Computed values

## RhSn2 intermetallic (I4/mcm), biaxially strained by +2% in the (001) plane
HSE06 results
remark: without LO-TO splitting
highest zone-center phonon frequency: 237 cm-1

## LuCuSi (P63/mmc)
HSE06 results
remark: without LO-TO splitting
highest zone-center phonon frequency: 339 cm-1

## Ca2Ti2SnSiO10 (C2)
PET-OMAD-S (machine-learned potential) results
remark: without LO-TO splitting
highest zone-center phonon frequency: 901 cm-1

## In6PBi4Sb (P3m1)
PET-MAD-S 1.6 (machine-learned potential) results
remark: without LO-TO splitting
highest zone-center phonon frequency: 290 cm-1

## PdTe5 (P2/m), +5.4% shear strain between [100] and [010]
HISS results
remark: without LO-TO splitting
highest zone-center phonon frequency: 193 cm-1

## Cd5S2SeTe2 (I-4m2)
PBEsol results
remark: without LO-TO splitting
highest zone-center phonon frequency: 256 cm-1

## ZrGeO4 (Cmmm)
SG4 results
remark: without LO-TO splitting
highest zone-center phonon frequency: 781 cm-1
measured: ZrGeO4 (I41/a): highest zone-centre phonon 802 cm⁻¹ (powder, Raman spectroscopy)

## nickel copper telluride NiCuTe (F-43m)
SevenNet-l3i5 (machine-learned potential) results
remark: without LO-TO splitting
highest zone-center phonon frequency: 171 cm-1

## YSi2 (P6/mmm)
HSE06 results
remark: without LO-TO splitting
highest zone-center phonon frequency: 419 cm-1

## Ge3Si2C (P3m1), under biaxial strain of +1% in the (10-10) plane, other dimensions fixed
SevenNet-0 (machine-learned potential) results
remark: without LO-TO splitting
highest zone-center phonon frequency: 665 cm-1

## IBr (P21/c), at 4 GPa
rVV10 results
remark: without LO-TO splitting
highest zone-center phonon frequency: 205 cm-1

## YCdCu intermetallic (I4mm)
HSE06 results
remark: without LO-TO splitting
highest zone-center phonon frequency: 154 cm-1

## InGa2P2Sb (Cm)
r2SCAN results
remark: without LO-TO splitting
highest zone-center phonon frequency: 359 cm-1

## Ta3NbCo4Ge4 (P-43m), +1% uniaxial strain along [110], other dimensions held
PBEsol results
remark: without LO-TO splitting
highest zone-center phonon frequency: 315 cm-1

## AlB2P2As (Imm2), biaxially strained by +0.5% in the (100) plane
r2SCAN results
remark: without LO-TO splitting
highest zone-center phonon frequency: 707 cm-1

## rubidium aluminum silicide RbAlSi (P-6m2)
PBEsol results
remark: without LO-TO splitting
highest zone-center phonon frequency: 435 cm-1